crystal	space group	case	observed	theory	result
BaYCuS3	Cmcm	-	-	r2SCAN	average volume per atom 23.1 Å³/atom
Zn16SbSe15	Cm	-	-	PBEsol	mass density 5.39 g cm⁻³; E$_{hull}$ (compound itself excluded from the hull) 42 meV per atom; DOS at the Fermi level 0.29 per eV per atom
SnNa$_3$	I4/mmm	(211) facet	-	r2SCAN	E$_{vac}$ − E$_F$ 2.56 eV
Ta$_3$BiGd$_{12}$O$_{28}$	C2/m	-	-	HSE06	computed E$_g$^SOC 3.72 eV
Pd$_5$Te$_2$	C2/m	(010) facet	-	r2SCAN	surface energy σ 0.63 J m⁻²
hcp copper	-	-	Cu (Fm-3m): volume 11.50 Å³/atom (diffraction)	r2SCAN+rVV10	average volume per atom 11.3 Å³/atom
Ra2TmInSe5	Cmc21	-	-	r2SCAN+rVV10	E$_f$ -1.87 eV atom⁻¹
K$_2$Te$_3$ (dipotassium tritelluride)	Pnma	(210) facet	-	r2SCAN+rVV10	surface energy σ 0.27 J m⁻²